{"formula": "MnCoF4", "sg": "Cmmm", "case": "+1.6% uniaxial strain along [100]", "xc": "PBEsol", "net magnetic moment [μB per atom]": 0.33}
{"formula": "Sr2RuNbO6", "sg": "P4/mmm", "case": "+2% uniaxial strain along [110]", "xc": "PW91", "net magnetic moment [μB per atom]": 0.12}
{"formula": "CuAl2-type chromium diantimonide", "sg": "I4/mcm", "case": "spins alternating (001) planes", "xc": "PBEsol", "net magnetic moment [μB per atom]": 0.00, "observed": "CrSb2 (I4/mcm): saturation moment per atom 0.4 μB (saturation moment)"}
{"formula": "LiNi3F7", "sg": "C2/c", "xc": "PBE+U", "net magnetic moment [μB per atom]": 0.00}
{"formula": "K3Mn2CoF9", "sg": "P-1", "xc": "PBE+U", "net magnetic moment [μB per atom]": 0.00}
{"formula": "Na2Mn2Nb4O13", "sg": "C2/m", "xc": "r2SCAN", "net magnetic moment [μB per atom]": 0.00}
{"formula": "PdNi2", "sg": "P-3m1", "xc": "PW91", "net magnetic moment [μB per atom]": 0.54}
{"formula": "Fe3Co2", "sg": "I4/mmm", "case": "+2.25% biaxial strain in the (001) plane, other dimensions held", "xc": "PBE", "net magnetic moment [μB per atom]": 2.34}
{"formula": "Mg7MnAs4", "sg": "P-42m", "xc": "LDA", "net magnetic moment [μB per atom]": 0.27}
{"formula": "ThFe2", "sg": "Fd-3m", "xc": "r2SCAN", "net magnetic moment [μB per atom]": 1.26}
{"formula": "Fe5ZnO8", "sg": "F-43m", "case": "+1% uniaxial strain along [111], other dimensions held", "xc": "PBEsol", "remark": "not the ground state", "net magnetic moment [μB per atom]": 0.57, "observed": "unstrained Zn0.5Fe2.5O4 (alloy, spinel, Fd-3m): saturation moment per atom 0.829 μB"}
{"formula": "Ba2CuS3", "sg": "P-6", "case": "on the lattice of Ba2CuSe3", "xc": "PBE+D3(BJ)", "net magnetic moment [μB per atom]": 0.17}
{"formula": "nickel phosphorus trisulfide (NiPS3)", "sg": "C2/m", "case": "-0.5% biaxial strain in the (001) plane", "xc": "HSE06", "net magnetic moment [μB per atom]": 0.00}
{"formula": "ThMn2Si2", "sg": "I4/mmm", "xc": "PBEsol", "remark": "not the ground state", "net magnetic moment [μB per atom]": 0.69}
{"formula": "RhCo", "sg": "P-6m2", "case": "-1.2% biaxial strain in the (10-10) plane", "xc": "PBE", "net magnetic moment [μB per atom]": 1.20}
{"formula": "Fe2Co3Pt3", "sg": "P4mm", "case": "-0.5% uniaxial strain along [100]", "xc": "LDA", "net magnetic moment [μB per atom]": 1.41}
{"formula": "Sr3Zr2RuO9", "sg": "P4/mmm", "xc": "r2SCAN+rVV10", "net magnetic moment [μB per atom]": 0.14}
{"formula": "layered perovskite Sr2RuO4", "sg": "I4/mmm", "xc": "PW91", "net magnetic moment [μB per atom]": 0.04}
{"formula": "MgMn2S4", "sg": "Fd-3m", "xc": "PBE", "net magnetic moment [μB per atom]": 0.57}
{"formula": "manganese(II) iodide (MnI2)", "case": "sheet, +2% uniaxial strain along a shortest lattice vector", "xc": "HSE06", "net magnetic moment [μB per atom]": 0.00}
{"formula": "TlFeGaF6", "sg": "P42nm", "xc": "PBE+U", "net magnetic moment [μB per atom]": 0.44}
{"formula": "GaVS2Se2", "sg": "Pm", "case": "+1.2% shear strain between [001] and [010]", "xc": "PBE+D3(BJ)", "net magnetic moment [μB per atom]": 0.05}
{"formula": "B2 cobalt monosilicide", "xc": "r2SCAN", "net magnetic moment [μB per atom]": 0.45}
{"formula": "CuFePt2F12", "sg": "P-1", "case": "-0.75% uniaxial strain along [100]", "xc": "AM05", "net magnetic moment [μB per atom]": 0.31}
{"formula": "Mn2SSe", "sg": "P3m1", "xc": "SCAN", "net magnetic moment [μB per atom]": 2.50}
{"formula": "copper cobalt tin selenide (Cu2CoSnSe4)", "sg": "C2", "case": "+3% biaxial strain in the (001) plane", "xc": "PBEsol", "net magnetic moment [μB per atom]": 0.00}
{"formula": "MnFe2Ni9", "sg": "Cmmm", "xc": "PBEsol", "net magnetic moment [μB per atom]": 1.22}
{"formula": "Ca3TiCAs2", "sg": "P-6m2", "case": "at 4 GPa", "xc": "PBEsol", "remark": "not the ground state", "net magnetic moment [μB per atom]": 0.16}
{"formula": "EuRu4P12", "sg": "Im-3", "xc": "LDA", "net magnetic moment [μB per atom]": 0.39, "observed": "saturation moment per atom 0.253 μB (filled skutterudite, 5 K, at 5 T, only about 60% of Eu orders, impurity phases suspected)"}
{"formula": "FeNiN", "sg": "P4/mmm", "case": "+1.5% biaxial strain in the (001) plane, other dimensions held", "xc": "r2SCAN", "net magnetic moment [μB per atom]": 0.98}
{"formula": "ZnMn3O7", "sg": "R-3", "case": "+2% biaxial strain in the (0001) plane, other dimensions held", "xc": "PBEsol", "net magnetic moment [μB per atom]": 0.82}
{"formula": "GeCr2SiTe6", "sg": "R3", "case": "+2.25% shear strain between [1-100] and [11-20]", "xc": "r2SCAN+rVV10", "net magnetic moment [μB per atom]": 0.60}